compound  space group  case  functional  result  experiment
Ni6SbTe2  I4mm  -  DFT-PBEsol  lattice constant a 3.763 Å; lattice constant c 18.84 Å; density 9.078 g/cm³; mean distance to the nearest neighbour 2.521 Å; shortest distance from Te to its first shell of neighbours 2.468 Å; longest distance from Te to its first shell of neighbours 2.662 Å  -
double perovskite Ba2NiMoO6  Fm-3m, #225  under an applied pressure of 4 GPa  DFT-PBE  lattice constant a 8.040 Å; density 6.713 g/cm³; mean distance to the nearest neighbour 2.131 Å; mean distance from the Ni site to its 6 nearest neighbours 2.086 Å  Ba2NiMoO6 (Fm-3m) at ambient pressure: a = 8.049 Å (diffraction)
Cr6Ir7In8Al8  Fmm2  -  DFT-PBE  lattice constant a 12.72 Å; lattice constant b 12.72 Å; lattice constant c 12.60 Å  -
LaIr3Si2  P6/mmm  -3% biaxial strain in the (0001) plane  DFT-PBE  lattice constant a 5.487 Å; lattice constant c 3.772 Å; density 13.03 g/cm³; mean distance to the nearest neighbour 2.580 Å; shortest distance from La to its first shell of neighbours 3.168 Å; longest distance from La to its first shell of neighbours 3.772 Å  -
Sr6Ru2ZnO12  C2/m, #12  +0.75% isotropic strain within the (001) plane  DFT-PBE  lattice constant a 16.80 Å; lattice constant b 5.594 Å; lattice constant c 6.950 Å; density 5.472 g/cm³; mean distance to the nearest neighbour 2.119 Å; shortest distance from Zn to its first shell of neighbours 2.091 Å  -
face-centered cubic Pb  -  -  DFT-PBEsol  lattice constant a 4.935 Å; density 11.45 g/cm³; mean distance to the nearest neighbour 3.490 Å; shortest distance from Pb to its first shell of neighbours 3.490 Å; longest distance from Pb to its first shell of neighbours 3.490 Å  a = 4.95 Å (fcc (A1), 293 K, 99.99% purity, X-ray diffraction), density = 11.3 g/cm³ (cubic close-packed)
VWSi4  C2/m  +2% biaxial strain in the (001) plane  DFT-PBE  lattice constant a 8.628 Å; lattice constant b 3.259 Å; lattice constant c 6.294 Å; density 7.043 g/cm³; mean distance to the nearest neighbour 2.589 Å; shortest distance from V to its first shell of neighbours 2.579 Å  -
Rb2Pd3Se4  Fddd, #70  uniaxial strain ε = +0.5% along [010]  DFT-r2SCAN  lattice constant a 6.387 Å; lattice constant b 11.22 Å; lattice constant c 27.57 Å; density 5.418 g/cm³; mean distance to the nearest neighbour 2.737 Å; shortest distance from Pd to its first shell of neighbours 2.467 Å  Rb2Pd3Se4 (Fddd): a = 11.076 Å (Guinier X-ray powder diffraction, on the paper's own axes)
IrCu  C2/m, #12  -  DFT-PBEsol  lattice constant a 11.50 Å; lattice constant b 4.279 Å; lattice constant c 6.602 Å; density 15.72 g/cm³; mean distance to the nearest neighbour 2.443 Å; β of the conventional cell 123.7 °  -
Rh  P63/mmc, #194  -  DFT-PBEsol  lattice constant a 2.676 Å; lattice constant c 8.727 Å; density 12.63 g/cm³; mean distance to the nearest neighbour 2.673 Å  Rh (Fm-3m): density = 12.42 g/cm³ (initial density of shock-test samples)
WS2  P63/mmc, #194  +1.2% isotropic strain within the (0001) plane  PBE+D3(BJ)  lattice constant a 3.191 Å; lattice constant c 12.09 Å; density 7.725 g/cm³; mean distance to the nearest neighbour 2.415 Å; shortest distance from S to its first shell of neighbours 2.415 Å; longest distance from S to its first shell of neighbours 2.415 Å  unstrained WS2 (hexagonal, P63/mmc): a = 3.155, c = 12.35 Å, density = 7.5 g/cm³ (298 K)
HfZrSe4  I-4m2  -  DFT-PBEsol  lattice constant a 5.269 Å; lattice constant c 10.92 Å; density 6.417 g/cm³; mean distance to the nearest neighbour 2.631 Å; shortest distance from Hf to its first shell of neighbours 2.626 Å; longest distance from Hf to its first shell of neighbours 2.636 Å  -
Mg4TiSnO8  F-43m, #216  -  DFT-r2SCAN  lattice constant a 8.474 Å; density 4.277 g/cm³; mean distance to the nearest neighbour 1.946 Å; shortest distance from Mg to its first shell of neighbours 2.045 Å; longest distance from Mg to its first shell of neighbours 2.111 Å  -
Li2AsCl  P-6m2  at 4 GPa  DFT-PBEsol  lattice constant a 3.661 Å; lattice constant c 11.29 Å; density 3.148 g/cm³; mean distance to the nearest neighbour 2.449 Å; shortest distance from As to its first shell of neighbours 2.274 Å; longest distance from As to its first shell of neighbours 2.655 Å  -
tetragonal Tl2Ba2CuO6  -  uniaxial strain ε = -1.5% along [001]  DFT-PBEsol  lattice constant a 3.851 Å; lattice constant c 23.12 Å; density 8.165 g/cm³; mean distance to the nearest neighbour 2.114 Å; shortest distance from Cu to its first shell of neighbours 1.926 Å; longest distance from Cu to its first shell of neighbours 1.926 Å  unstrained Tl2Ba2CuO6 (I4/mmm): density = 8.06 g/cm³; unstrained Tl2Ba2CuO6 (tetragonal Tl-2201, I4/mmm): a = 3.866, c = 23.239 Å (single crystal, 298 K, single-crystal x-ray diffraction)
Nb4AsP3  C2  -3% uniaxial strain along [010]  DFT-PBE  lattice constant a 4.814 Å; lattice constant b 11.15 Å; lattice constant c 4.814 Å; density 6.934 g/cm³; mean distance to the nearest neighbour 2.536 Å; shortest distance from Nb to its first shell of neighbours 2.513 Å  -